crystal & space group & functional & remark & result & experiment \\
\hline
ZrVF$_6$ & Fm$\bar{3}$m & r2SCAN & - & crystallographic density D$_x$ 3.15 g/cm³; formation energy with respect to competing phases -1 meV/atom; E$_{coh}$ 5.62 eV atom⁻¹ & - \\
CsCdAs & P$\bar{6}$m2 & r²SCAN+rVV10 & - & crystallographic density D$_x$ 5.18 g/cm³; E$_{coh}$ 2.25 eV atom⁻¹ & - \\
Ba2Mn2Sb2O & P63/mmc & r²SCAN+rVV10 & - & crystallographic density D$_x$ 5.63 g/cm³; formation energy with respect to competing phases -39 meV/atom; E$_{coh}$ 4.23 eV atom⁻¹ & - \\
monoclinic YNbO$_4$ & - & HSE06 & - & calculated E$_g$ 5.2 eV & band gap 4.55 eV (monoclinic fergusonite, powder, UV-vis diffuse reflectance) \\
NbIrSi & F-43m & r2SCAN & - & formation energy per atom -0.8 eV atom⁻¹ & - \\
TaBeB & P6$_3$/mmc & r2SCAN & - & formation energy per atom -0.7 eV atom⁻¹ & - \\
Ti$_2$B$_2$C & R$\bar{3}$m & r2SCAN & - & formation energy per atom -1.1 eV atom⁻¹ & - \\
Sr3CaN2I2 & Cm & r2SCAN & - & crystallographic density D$_x$ 4.67 g/cm³; formation energy with respect to competing phases 10 meV/atom; E$_{coh}$ 3.76 eV atom⁻¹ & - \\
RbSnI3 & Pm-3m & r²SCAN+rVV10 & - & formation energy per atom -1.0 eV atom⁻¹ & - \\
Fe$_2$O(PO$_4$) & C2/c & HSE06 & - & calculated E$_g$ (direct) 0.99 eV; crystallographic density D$_x$ 4.13 g/cm³ & Fe2O(PO4) (Pnma): density 4.18 g/cm³ (single crystal, direct density measurement) \\
CsDyCdSe3 & Cmcm & r2SCAN & 4f moments left out & net magnetic moment μ 0.0 μB per atom & - \\
KLi$_2$Sb & Pmmn & PBE & - & crystallographic density D$_x$ 2.59 g/cm³; formation energy with respect to competing phases -10 meV/atom; E$_{coh}$ 2.27 eV atom⁻¹ & - \\